Calculated properties

As measured, AgI (F-43m) has a band gap of 2.8 eV (zincblende). Calculations on zinc blende silver(I) iodide with RPBE yield a calculated band gap of 1.55 eV.
Experiment gives EuCd2P2 (P-3m1) a band gap of 1.23 eV (4 K, infrared transmission edge). With DFT-PBEsol, we obtain for EuCd2P2 in P-3m1, trigonal a calculated band gap of 0.00 eV.
With PBE0, we obtain for pyrite-type NiSe2 in Pa-3 a calculated band gap of 2.44 eV.
Calculations on rock salt zirconium monocarbide with r²SCAN0 yield a calculated band gap of 0.00 eV.
Calculations on Ag2Nb(S2)(P2S6) in Pnma with revPBE yield a calculated band gap of 1.70 eV.
In experiments on ZnTe (F-43m), the band gap is 2.3 eV (bulk). Calculations on ZnTe in F-43m with AM05 yield a calculated band gap of 1.24 eV.
In the lab, Bi4GeTe7 (P-3m1) shows a band gap of 0.21 eV (electrical resistivity). With HSEsol, we obtain for Bi4GeTe7 in P-3m1, trigonal a calculated band gap of 0.88 eV.
Calculations on orthorhombic perovskite strontium zirconium oxide in Pnma, orthorhombic (r2SCAN-optimized structure) with an optimally tuned hybrid with spin-orbit coupling yield a calculated band gap of 6.04 eV.
With revTPSS, we obtain for BiPS4 (bismuth thiophosphate) in Ibca, orthorhombic a calculated band gap of 1.54 eV.
Calculations on orthorhombic LaInO3 in Pnma (on the r2SCAN structure) with evGW0 yield a calculated band gap of 4.92 eV.
Calculations on EuSe2 in I4/mcm with vdW-DF2 yield a calculated band gap of 0.00 eV.
Experimentally, LiI (Fm-3m) has a band gap of 6.1 eV (NaCl structure). With DFT-HSE06, we obtain for rock salt lithium iodide a calculated band gap of 5.30 eV.
When Ag3CuS2 (I41/amd) is measured, the band gap is 1.05 eV (room-temperature tetragonal, powder, 300 K, diffuse reflectance). With DFT-r2SCAN, we obtain for jalpaite (Ag3CuS2) a calculated band gap of 0.47 eV.
As measured, NiI2 (R-3m) has an optical gap of 1.25 eV (charge-transfer gap). With HSE06, corrected for spin-orbit coupling, we obtain for CdCl2-type nickel diiodide a calculated band gap of 2.14 eV.
With HSEsol, we obtain for scheelite-type barium tungstate in I41/a, tetragonal a calculated band gap of 6.38 eV.
In experiments on BaCrO4 (Pnma), the band gap is 2.6 eV. Calculations on BaCrO4 (barium chromate) in Pnma, orthorhombic with SCAN yield a calculated band gap of 3.25 eV.
When BaAg2SnS4 (I222) is measured, the band gap is 1.77 eV (orthorhombic, single crystal). Calculations on BaAg2SnS4 in I222, orthorhombic with DFT-HSE06 yield a calculated band gap of 1.47 eV.
Calculations on antifluorite sodium telluride with r²SCAN0 yield a calculated band gap of 3.85 eV.
Calculations on LuCd4O(BO3)3 in Cm, monoclinic with HSE06+D3 yield a calculated band gap of 3.81 eV.
When Cs2Hg6S7 (P42nm) is measured, the band gap is 1.63 eV (single crystal, direct, undoped). Calculations on Cs2Hg6S7 in P42nm, tetragonal (geometry optimized at the r²SCAN+rVV10 level) with G0W0 from HSE06 yield a calculated band gap of 1.95 eV.
Experiment gives Ba2InSbSe5 (Cmc21) a band gap of 1.92 eV (powder). Calculations on Ba2InSbSe5 in Cmc21, orthorhombic with HSE06+D3 yield a calculated band gap of 1.50 eV.
As measured, Li3N (P6/mmm) has a band gap of 2.2 eV (300 K). With r²SCANh, we obtain for α-lithium nitride (r2SCAN-optimized structure) a calculated band gap of 2.05 eV.
Calculations on NaInSe2 in R-3m, rhombohedral (r2SCAN-optimized structure) with DD-r²SCANH with spin-orbit coupling yield a calculated band gap of 2.22 eV.
Calculations on NaCl-type lithium hydride (r2SCAN-optimized structure) with r²SCAN0 yield a calculated band gap of 5.09 eV.